Calculated properties

crystal; symmetry; expt.; method; volume per atom [Å³ per atom]
Ga2InO6Sc; No. 8; -; LDA; 11
NbFeSb; F-43m; -; PBEsol; 17
Nd3InN; Pm-3m; volume 24.70 Å³/atom (diffraction); r²SCAN+rVV10; 26
ordered InAs0.5Sb0.5; No. 115; -; PET-MAD-S 1.6 (machine-learned potential); 32